Simulation summary

| crystal | symmetry | case | experiment | method | remark | result |
|---|---|---|---|---|---|---|
| Bi4Pd4Zr3 | I-42m | - | - | PET-OMAD-S (machine-learned potential) | - | bulk modulus B0 91 GPa |
| ScIn2AlN4 | Pmm2 | - | - | SevenNet-0 (machine-learned potential) | - | volume per atom 12 Å^3/atom |
| IrAg7 | Fm-3m | - | - | CHGNet 0.3.0 (machine-learned potential) | - | volume per atom 17 Å^3/atom |
| AgLaOSe | P4/nmm | -2% uniaxial strain parallel to [001] | - | DFT-HSE06 | - | volume per atom 20 Å^3/atom |
| PbTa3 | P4/mmm | - | - | HISS | - | volume per atom 19 Å^3/atom |
| Al2Cu2Pd2TiTa | P-4m2 | - | - | DFT-r2SCAN | - | basal-plane ρe-ph at 300 K 33.71 micro-ohm cm; phonon-induced electrical resistivity in the c direction at 300 K 35.87 micro-ohm cm; electron-phonon coupling parameter 0.349; 300 K electron mean free path 5.862 nm |
| NSe | C2/c | under 1 GPa pressure | - | rVV10 | without LO-TO splitting | maximum zone-center phonon frequency (no LO-TO splitting) 745 1/cm |
| ordered GaP0.4As0.4Sb0.2 | Imm2 | - | - | DFT-PBEsol | - | conduction-band effective mass 0.05 m_e |
| InBiSe3 | R3m | under 3 GPa pressure | InBiSe3 (alloy, R-3m): band gap = 0.85 eV (film, optical) | DFT-r2SCAN | - | theoretical energy band gap 0.8 eV |
| yttrium orthotantalate | Cmc21 | - | - | SevenNet-l3i5 (machine-learned potential) | - | wavenumber of the lowest-lying optical phonon at the Brillouin zone centre (negative if imaginary) 66.52 1/cm |
| ordered Mg0.4Zn0.6S0.2Se0.8 | R3m | +1.6% equibiaxial strain in (10-10), other strain components zero | - | DFT-PBEsol | - | strain energy per atom 4.904 meV per atom; average in-plane stress (tensile positive) 2.055 GPa |
| pyrite-type tin(IV) oxide | Pa-3 | uniaxially strained by +1% along [111], zero transverse strain | - | DFT-r2SCAN | - | wavenumber of the lowest-lying optical phonon at the Brillouin zone centre (negative if imaginary) 109.6 1/cm |
| ordered Ca2Pd2Zn0.5Hg0.5 | C2/m | - | - | DFT-r2SCAN | - | E_f -0.7 eV/atom |
| ordered Sc0.5In0.25Al0.25N | R3m | - | - | DFT-PBEsol | - | bulk modulus B0 213 GPa |
| Li2Cu | P4/mmm | on the lattice of Ag2Cu | - | DFT-r2SCAN | - | average nearest-neighbor distance ⟨dNN⟩ 2.631 Å; Li-site bond length averaged over the 12 nearest neighbours 2.863 Å |
| magnetite (triiron tetraoxide) | - | -1.5% uniaxial strain parallel to [001] | unstrained Fe3O4 (cubic, Fd-3m): saturation moment per atom = 0.571 μB | DFT-r2SCAN | - | total magnetic moment per atom 2.0 Bohr magnetons per atom |
| ordered HfMoS0.5Se2.5Te | Pm | - | - | DFT (LDA) | - | DOS within ~0.4 eV of EF 0.604 states/eV per atom |
| LiCsTeCl6 | P312 | - | - | DFT-PBEsol | - | bulk modulus B0 13 GPa |
| PtNiGa | P63/mmc | - | - | DFT-PBEsol | - | volume per atom 13 Å^3/atom |
| SnCd2S2Te | P3m1 | - | - | PET-MAD-S 1.6 (machine-learned potential) | - | volume per atom 24 Å^3/atom |
| InGe | P4/mmm | - | - | AM05 | without LO-TO splitting | maximum zone-center phonon frequency (no LO-TO splitting) 131 1/cm |
| Sr2Ir3Ge | R-3m | - | - | rMS-RPBEl | - | DOS within ~0.2 eV of EF 0.704 states/eV per atom |
| AlRu2Fe | R-3m | - | - | DFT-PBEsol | - | total magnetic moment per atom 0.0 Bohr magnetons per atom |
| rock-salt zirconium(IV) carbide | - | biaxial ε∥ = -3%, (110) plane | - | DFT-r2SCAN | - | wavenumber of the lowest-lying optical phonon at the Brillouin zone centre (negative if imaginary) 393.3 1/cm |
| Zr2Ti2Ru | R-3m | - | - | r²SCAN+rVV10 | - | DOS within ~0.2 eV of EF 0.669 states/eV per atom |
| AgIrMg4Ge2 | P-6m2 | - | - | DFT-r2SCAN | - | DOS within ~0.2 eV of EF 0.212 states/eV per atom |
| SnRh2Y | I4/mmm | - | - | DFT-r2SCAN | - | a-axis lattice constant 4.495 Å; c 7.126 Å; D_calc 9.536 g cm⁻³; average nearest-neighbor distance ⟨dNN⟩ 2.868 Å; smallest first-neighbour distance of tin 2.868 Å; largest Sn–ligand distance in the first coordination shell 3.563 Å |
| dicalcium diphosphate | C2/m | - | - | HISS | - | wavenumber of the lowest-lying optical phonon at the Brillouin zone centre (negative if imaginary) 114.0 1/cm |
| HfNbMo2N4 | P3m1 | - | - | DFT (LDA) | doubtful: the average over energy may be far from the value at the Fermi level itself, and can even change the other way | DOS within ~0.2 eV of EF 0.496 states/eV per atom |
| ZnRhLa2C | P4/mmm | - | - | r²SCAN+D3(BJ)+SOC | - | volume per atom 22 Å^3/atom |
| ordered SrRu2SiAs0.5P0.5 | Amm2 | - | - | LAK | - | DOS within ~0.4 eV of EF 0.438 states/eV per atom |
| Sn2TiSe4Te2 | C2/m | at 3 GPa | - | rVV10 | - | wavenumber of the lowest-lying optical phonon at the Brillouin zone centre (negative if imaginary) -33.93 1/cm |